| formula | symmetry | case | theory | computed E_gap [eV] | experiment |
|---|---|---|---|---|---|
| rock-salt LiCl | Fm-3m | - | rev-vdW-DF2 | 6.28 | band gap 9.4 eV |
| LuYO3 | P2/m | - | PBE0@PBE | 6.67 | - |
| Si3GeN4O2 | P1 | - | HSE06@PBE | 5.63 | - |
| WS2 | P63/mmc | sheet, 4 layers | r2SCAN | 1.16 | WS2 (2H monolayer, P63/mmc): optical gap 2.02 eV (monolayer, film, 80 K, photoluminescence) |
| demicheleite-(I) (BiSI) | Pnma | - | PBE0@PBE | 3.34 | band gap 1.5 eV (powder, room-temperature diffuse reflectance) |
| ordered AlAs0.75P0.25 | P-43m | - | HSE06 | 2.21 | - |
| WMoSi4 | C2/m | (100) surface, 12.2 Å film | r2SCAN | 0.00 | - |
| PtPdSi2 | P21/m | (010)-oriented surface, 5.4 Å film | PBE | 0.00 | - |